DFT results

ScGaAlN3 in No. 107 | PET-MAD-S 1.6+D3(BJ) (machine-learned potential) | bulk modulus 232 GPa
AuAl3P4 in No. 156 | HSE06 | volume 20.6 Å³ per atom
PdNi2Sn4 in No. 166, at 12 GPa | BLYP | density of states within about 0.2 eV of the Fermi level 0.312 states/eV per atom
TaMo6 in R-3m | PET-OMat-S (machine-learned potential) | elastic constant C44 119.0 GPa | Poisson's ratio (Hill average) 0.312 | longitudinal speed of sound in a polycrystal 5.843 km/s | transverse speed of sound in a polycrystal 3.056 km/s | elastic Debye temperature 403.1 K
MgAgZn in P-6m2 | HSE06 | lowest optical phonon at the zone centre (negative if imaginary) 42.79 cm⁻¹
Ca2Au in No. 139 | HISS | calculated band gap 0.00 eV
RbAgS in No. 194 | LDA | volume 24.8 Å³ per atom
Ca2Hf3O8 in No. 12, +2.25% shear strain between [100] and [010] | r²SCAN | lowest optical phonon at the zone centre (negative if imaginary) 88.51 cm⁻¹ | mean electronic relative permittivity 3.601 | long-wavelength refractive index (mean over directions) 1.898
InGaAl4P2Sb4 in Cm | HSE06 | calculated smallest direct gap 1.445 eV
zinc selenide in No. 160, +1% biaxial strain in the (0001) plane | PET-OMat-S (machine-learned potential) | energy relative to the unstrained cell 1.685 meV/atom | mean in-plane stress, positive in tension 1.145 GPa
HfVSi in No. 129 | r²SCAN | energy of formation -0.78 eV per atom
Fe2CoGe in No. 123, on the lattice of Fe2SiGe | PBEsol | net moment 1.03 μB per atom [experimental value: unstrained Fe2CoGe (F-43m): saturation moment per atom = 1.25 μB (polycrystal, 5 K, SQUID magnetometry at 5 T)]
Ga4AlP3As2 in No. 44 | PBEsol | lowest optical phonon at the zone centre (negative if imaginary) 67.97 cm⁻¹
CuHg2GaTe2S2 in No. 1 | PBEsol | energy of formation -0.28 eV per atom
MgZn3Se3Te in No. 25 | r²SCAN | lattice constant a 4.141 Å | lattice constant b 4.143 Å | lattice constant c 11.67 Å | density 4.849 g/cm³ | mean distance to the nearest neighbour 2.508 Å
Rh4SbAs3Se4 in No. 146 | r2SCAN+SOC | mean electron mass 0.34 electron masses
Nb2W2TiC5 in No. 156 | PBEsol+DMFT | largest lasting moment of a d shell in the paramagnet 0.127 μB | largest instantaneous moment of a d shell 1.659 μB | mass enhancement of the quasiparticles 1.056
germanium ditelluride in No. 60 | WC | calculated band gap 0.00 eV [experimental value: GeTe2 (amorphous): optical gap = 0.85 eV (film, as-deposited by vacuum evaporation, Tauc plot)]
BeCdSi2As4 in No. 82, -0.75% uniaxial strain along [001] | PET-OMAD-S (machine-learned potential) | lowest optical phonon at the zone centre (negative if imaginary) 70.95 cm⁻¹
FeNiP in No. 189, +1.8% shear strain between [11-20] and [0001] | r²SCAN | density of states within about 0.2 eV of the Fermi level 0.607 states/eV per atom | spin polarisation near the Fermi level -38.38 % | largest spin moment on one atom 2.384 μB | energy relative to the unstrained cell 0.964 meV/atom | shear stress 1.581 GPa
CaMg2Ga2N4 in No. 8 | GW (G0W0@r2SCAN) | calculated smallest direct gap 2.978 eV
ScGaAl3As5 in Imm2 | PBEsol | transverse speed of sound in a polycrystal 1.862 km/s | elastic Debye temperature 218.5 K
Hf3TiCN2 in No. 107 | r²SCAN | resistivity at 300 K 42.1 μΩ cm
stibnite antimony trisulfide | r2SCAN+D3(BJ) | lattice constant a 11.46 Å | lattice constant b 3.837 Å | lattice constant c 11.20 Å | density 4.584 g/cm³ | mean distance to the nearest neighbour 2.502 Å [experimental value: a = 11.334 Å (powder XRD, on the paper's own axes), density = 4.6 g/cm³ (black, 298 K)]
MgCd2O3 in No. 164, -1.5% biaxial strain in the (0001) plane | N12 | volume 11.5 Å³ per atom
Rb2MoOBr5 in No. 107 | r²SCAN | volume 32.1 Å³ per atom
WV2Si6 in No. 21 | SCAN | density of states within about 0.2 eV of the Fermi level 0.431 states/eV per atom
lead hafnate in No. 46 | HSE06 | volume 15.2 Å³ per atom [experimental value: PbHfO3 (Pbam): volume = 14.12 Å³/atom (diffraction)]
vanadium disilicide in No. 70, -0.5% biaxial strain in the (100) plane | HSE06 | calculated band gap 0.00 eV [experimental value: unstrained VSi2 (P6222): band gap = 0 eV (a metal, no gap)]
TiZnGe in No. 187 | HSE06 (remark: doubtful: it relaxed to a cell whose proportions differ from the given one's by over 8%) | calculated band gap 0.00 eV
Ga2S2Te in No. 109 | optPBE-vdW | energy of formation -0.66 eV per atom
cubic zinc peroxide, +2% biaxial strain in the (001) plane | PBEsol (remark: without LO-TO splitting) | top optical phonon 859 cm⁻¹